Calculated properties

Compound  Space group  System  Theory  Calculated minimum direct band gap [eV]  experimental value
PbCdSSe(11$\bar{2}$0) slab  R3m  film thickness 6.0 Å  DFT (LDA)  1.645  -
ordered In$_{0.5}$Ga$_{0.5}$S$_{0.25}$Se$_{0.75}$  Cm  -  PBE+D3  0.435  -
berndtite (tin(IV) sulfide)  P$\bar{3}$m1  two-dimensional crystal, number of layers: 1  DFT-HSE06  2.719  bulk SnS2 (CdI2 type, P-3m1): smallest direct gap = 2.88 eV (single crystal, forbidden direct transitions, optical absorption)
baddeleyite-type TaNO  -  -  PBE0@PBE  4.170  smallest direct gap = 2.67 eV (powder, optical)